Q: What does DFT-PBEsol give for Sc₂Ga₂SnO₈ [#12] (remark: doubtful)?
A: The hole mass (harmonic mean over directions) is 3.386 m_e.

Q: What does PET-MAD-S 1.6 (machine-learned potential) give for Ta₃VAu₂ [#1]?
A: The volume is 16.9 Å³ per atom.

Q: What does DFT-r2SCAN give for ZnGa₂S₂TeSe [#1]?
A: The formation energy is -0.73 eV per atom.

Task: estimate the DFT-HSE06 result for Ga4Al3PAs6 [R3m] (on the lattice of In4Al3PAs6).
Answer: calculated band gap 0.88 eV

Q: What does DFT-r2SCAN give for Rb₂Ag₂HfTe₄ [#12] (-1% (001) biaxial strain)?
A: The volume is 31.8 Å³ per atom.

Q: What does DFT (LDA) give for SrRhIrGe₂ [#119]?
A: The density of states within about 0.2 eV of the Fermi level is 0.281 states/eV per atom.

Task: estimate the PET-OMAD-S (machine-learned potential) result for AlSb [#8].
Answer: formation energy 0.15 eV per atom
As measured, AlSb (F-43m) has a formation enthalpy of -50.4 kJ/mol (298 K, tabulated standard enthalpy).

Q: What does DFT-r2SCAN give for Ca₃MgZn₂N₂As₂ [#6]?
A: The calculated smallest direct gap is 0.955 eV.